DFT results

formula & space group & functional & atomic volume [A^3/atom] & measured \\
\hline
PbMo6Se8 & R-3 & r²SCAN & 21.6 & - \\
LiGe3SbTe5 & R3m & HSE06+D3 & 25.6 & - \\
YMn2B6 & Immm & r²SCAN & 9.1 & - \\
Na5Ca2Al(PO4)4 & Cc & r²SCAN & 12.5 & volume 12.64 Å³/atom (diffraction) \\
In7Te & Fm-3m & vdW-DF-cx & 27.1 & - \\
C14 FeBe2 & P63/mmc & r²SCAN & 8.6 & volume 8.84 Å³/atom (diffraction) \\
half-Heusler ZrPdGe & - & r²SCAN & 19.2 & - \\
V2MnNi & Fm-3m & r²SCAN & 12.4 & - \\
LuCo3B2 & P6/mmm & r²SCAN & 10.4 & volume 10.77 Å³/atom (diffraction) \\
BaMg2P2 & P-3m1 & r2SCAN0 & 25.0 & - \\
Nb2AlB6 & P6/mmm & r²SCAN & 9.0 & - \\
ErSi & Cmcm & r²SCAN & 20.8 & volume 20.52 Å³/atom (diffraction) \\